Calculations on PbHgTe2 (space group R-3m) with PET-MAD-S 1.6 (machine-learned potential) (remark: without LO-TO splitting) yield an ω_max(Γ) of 106 cm⁻¹.
Calculations on hexagonal Ti (space group P6/mmm) (+1% [11-20] uniaxial strain, lateral dimensions fixed) with spline MEAM (force field) (remark: without LO-TO splitting) yield an ω_max(Γ) of 212 cm⁻¹.
With SevenNet-0 (machine-learned potential), we obtain for tetragonal Co2 Cu1 Ta1 (space group P4/mmm) (remark: without LO-TO splitting) an ω_max(Γ) of 223 cm⁻¹.
Calculations on monoclinic NaOH (space group P2_1/m) (ε_biax = +2% in the (001) plane, all other strains zero) with GGA-PBEsol (remark: without LO-TO splitting) yield an ω_max(Γ) of 3673 cm⁻¹.
Calculations on Pt2Si (space group I4/mmm) (+2.4% biaxial strain in the (110) plane) with MACE-MPA-0 (machine-learned potential) (remark: doubtful; without LO-TO splitting) yield an ω_max(Γ) of 294 cm⁻¹.
With r²SCAN, we obtain for alpha-Li3N ((0001) biaxial strain, ε = -1%) (remark: without LO-TO splitting) an ω_max(Γ) of 676 cm⁻¹.
Calculations on fluorite-type LaH2 (space group Fm-3m) (+1.5% [001] uniaxial strain, lateral dimensions fixed) with GGA-PBE (remark: without LO-TO splitting) yield an ω_max(Γ) of 921 cm⁻¹.
With PET-OMAD-S (machine-learned potential), we obtain for orthorhombic Ge2 Pb1 Sn1 (space group Pmm2) ((100) biaxial strain, ε = -0.8%) (remark: without LO-TO splitting) an ω_max(Γ) of 225 cm⁻¹.
With GGA-PBE, we obtain for rock-salt AgCl (space group Fm-3m) (-1.6% uniaxial strain along [001]) (remark: without LO-TO splitting) an ω_max(Γ) of 113 cm⁻¹. In experiments on unstrained AgCl (Fm-3m), the highest zone-centre phonon is 105 cm⁻¹ (290 K, far-infrared reflection).
With GGA-PBEsol, we obtain for orthorhombic Si1 V1 (space group Cmmm) (with the lattice vectors of TiSi) (remark: without LO-TO splitting) an ω_max(Γ) of 336 cm⁻¹.
Calculations on rhombohedral Co1 Li1 O1 Se1 (space group R3m) (at 1.5 GPa) with GGA-PBEsol (remark: without LO-TO splitting) yield an ω_max(Γ) of 407 cm⁻¹.
Calculations on ZnTe (space group P63mc) with GGA-PBE (remark: without LO-TO splitting) yield an ω_max(Γ) of 186 cm⁻¹. When ZnTe (zinc blende, F-43m) is measured, the highest zone-centre phonon is 177 cm⁻¹ (single crystal, 300 K, off-resonance Raman).
With SevenNet-0 (machine-learned potential), we obtain for KLaSn2O6 (space group P4/mmm) (remark: without LO-TO splitting) an ω_max(Γ) of 716 cm⁻¹.
With MACE-MPA-0 (machine-learned potential), we obtain for rhombohedral ordered PbGe0.5Si0.5 (space group R3m) (remark: without LO-TO splitting) an ω_max(Γ) of 344 cm⁻¹.
Calculations on ZrCoBi (space group F-43m) (+1.5% uniaxial strain along [110]) with GGA-PBEsol (remark: without LO-TO splitting) yield an ω_max(Γ) of 224 cm⁻¹.
Calculations on trigonal Hf1 Te2 (space group P-3m1) with optB88-vdW (remark: without LO-TO splitting) yield an ω_max(Γ) of 168 cm⁻¹.